{"compound": "Al4Co2NiPt", "space_group": "P4/mmm, #123", "method": "PBEsol", "a [angstrom]": 2.814, "lattice parameter c [angstrom]": 12.26, "density [g cm⁻³]": 8.199, "avg. NN distance rNN [angstrom]": 2.484}
{"compound": "As2O7Si", "space_group": "P63/m, #176", "method": "PBE", "hole effective mass (harmonic mean over directions) [m_e]": 2.816}
{"compound": "Ba2Co3O5", "space_group": "Immm, #71", "method": "PBE+U", "volume [Å3/atom]": 14}
{"compound": "CsNO", "space_group": "Amm2, #38", "method": "MACE-MPA-0 (machine-learned potential)", "remark": "doubtful: it relaxed to a cell whose proportions differ from the given one's by over 8%", "min. optical phonon freq. at Γ (imag. as negative) [cm⁻¹]": 44.84}
{"compound": "GeHfO8SiZr", "space_group": "I-4, #82", "system": "strained +3.38% in shear between [110] and [001]", "method": "r²SCAN+SOC", "calculated energy band gap [eV]": 4.6}
{"compound": "S2Zr", "system": "sheet, both in-plane lattice constants changed by -1.5%", "method": "r²SCAN", "ionisation energy [eV]": 6.7}
{"compound": "γ-AgI", "system": "zinc-blende starting geometry", "measured": "AgI (P63mc): highest zone-centre phonon 112 cm⁻¹ (nanostructure, Raman scattering)", "method": "PBE+D3(BJ)", "remark": "without LO-TO splitting", "highest optical phonon frequency at Γ [cm⁻¹]": 105}
{"compound": "HLiNbO10P3", "space_group": "C2, #5", "system": "at the lattice parameters of LiVP3O10H", "method": "revPBE", "remark": "doubtful", "density of electronic states g(E) within roughly 0.4 eV on either side of the Fermi level [states/eV per atom]": 0.439}
{"compound": "LaYO3", "space_group": "C2/m", "method": "PW91", "remark": "doubtful", "hole effective mass (harmonic mean over directions) [m_e]": 1.971}
{"compound": "Co3NiSi8", "space_group": "R-3m, #166", "method": "LAK", "calculated energy band gap [eV]": 0.0}
{"compound": "O3PbZr", "space_group": "Amm2, #38", "method": "GLLB-SC", "effective mass of electrons [m_e]": 0.41}
{"compound": "Li2O2Ta", "space_group": "P-3m1, #164", "system": "strained +1.5% in shear between [010] and [100]", "method": "PBEsol", "density of electronic states g(E) within roughly 0.2 eV on either side of the Fermi level [states/eV per atom]": 0.169, "strain energy per atom [meV/atom]": 0.274, "τ_shear [GPa]": 0.663}
{"compound": "InSnTe2", "space_group": "P4/mmm, #123", "system": "(001) biaxial strain, ε∥ = +1%, ε⊥ = 0", "method": "r²SCAN", "remark": "without LO-TO splitting", "highest optical phonon frequency at Γ [cm⁻¹]": 96}
{"compound": "Cd6S2SeTe3", "space_group": "P31m, #157", "method": "SevenNet-0 (machine-learned potential)", "remark": "without LO-TO splitting", "highest optical phonon frequency at Γ [cm⁻¹]": 231}
{"compound": "MgSnSeTe", "space_group": "P-6m2", "system": "at 1 GPa", "method": "r²SCAN+rVV10", "ΔV/V0 [%]": -3.290}
{"compound": "skippenite (Bi2Se2Te)", "space_group": "R-3m, #166", "measured": "Bi2Se2Te (alloy, R-3m): band gap 0.25 eV (ARPES at 10-80 K)", "method": "HSE06@PBE", "calculated energy band gap [eV]": 1.0}